First-principles data

At the r²SCAN level, B2 CoFe [Pm-3m, #221] ((111) in-plane biaxial strain of -3%) shows a volume per atom of 10.9 Å³ per atom. In the lab, unstrained CoFe (Pm-3m) shows a volume of 11.66 Å³/atom (diffraction).
At the HSE06 level, Ba2WO5 [Pnma, #62] (ε_[100] = +2.4%, uniaxial) shows a calculated VBM–CBM gap of 4.32 eV. Measurements on unstrained Ba2WO5 (Pnma) find a band gap of 3.9 eV (powder, UV-vis diffuse reflectance).
At the HSE06 level, ThNF [R-3m, #166] ((0001) in-plane biaxial strain of +2.25%) (remark: without LO-TO splitting) shows a highest-frequency Γ mode without LO–TO splitting of 588 cm^-1.
At the PBEsol level, Zr2NiSi2 [P4/mbm, #127] shows an electron-phonon resistivity at 300 K of 60.3 uOhm cm.